As measured, VRh3 (Pm-3m) has a volume of 13.66 Å³/atom (diffraction). L12 VRh₃ was studied in r2SCAN, where its average volume per atom equals 13.4 Å3/atom.